formula & space group & method & remark & computed band gap [eV] & measured \\
\hline
CuZn$_3$AlTe$_5$ & No. 20 & r2SCAN & - & 1.57 & - \\
Na$_2$CdO$_2$ & No. 15 & HSE06 & - & 2.33 & - \\
NaZn$_2$InS$_4$ & No. 164 & r2SCAN & - & 2.58 & - \\
CmBO$_3$ & No. 167 & HSE06 & - & 5.60 & - \\
LuO(OH) & No. 31 & r2SCAN & - & 4.97 & - \\
rhombohedral double perovskite Ba$_2$BiTaO$_6$ & - & HSE06 & - & 3.58 & Ba2BiTaO6 (R-3): band gap = 3.2 eV (film, 40 nm, optical absorption) \\
Pd$_5$Cu$_3$ & No. 229 & r2SCAN & - & 0.00 & - \\
NaMnO$_2$ & No. 141 & r²SCAN+U & - & 0.00 & - \\
K4AuTlSn3 & Cc & HSE06 & - & 0.73 & - \\
Li$_7$Fe$_2$O$_2$Cl$_8$ & No. 166 & r²SCAN+U+rVV10 & - & 0.00 & - \\
Th(SO$_4$)(SeO$_4$) & No. 119 & HSE06 & - & 5.82 & - \\
Lu2HfO4S & Cmc21 & HSE06 & - & 4.70 & - \\
Tm$_2$In & No. 140 & r2SCAN & 4f levels left out & 0.00 & - \\
CsCl-type YIn & - & PBE & - & 0.00 & - \\
Cs2In2Br5Cl & I4mm & HSE06 & - & 1.24 & - \\
SBr$_4$ & No. 43 & HSE06 & - & 1.88 & - \\